First-principles data

According to DFT (PBEsol), ZnS (zinc monosulfide) [P63mc] (under uniaxial strain of -1.2% in the [11-20] direction) has an average volume per atom of 19.1 A^3/atom. When unstrained ZnS (8-layer polytype, P63mc) is measured, the volume is 19.71 Å³/atom (diffraction). At the r2SCAN meta-GGA level, CrLi2Br4 [C2/m] (under biaxial strain of +1.6% in the (010) plane) shows an average volume per atom of 24.1 A^3/atom. According to r2SCAN meta-GGA, InGaSe2 [P42/m] has an average volume per atom of 37.3 A^3/atom. According to MACE-MPA-0 (machine-learned potential), MoNi7 [Fm-3m] has an average volume per atom of 11.4 A^3/atom. According to PET-OMat-S (machine-learned potential), Al2PdIr2FeTi2 [P-4m2] has an average volume per atom of 14.1 A^3/atom. At the r2SCAN meta-GGA level, V4Ti3Nb2 [P-3m1] shows an average volume per atom of 15.6 A^3/atom. According to r2SCAN meta-GGA, LuSnO [P4/nmm] has an average volume per atom of 19.2 A^3/atom. According to SCAN+rVV10, FeCs3O4 [I4/mmm] has an average volume per atom of 22.1 A^3/atom.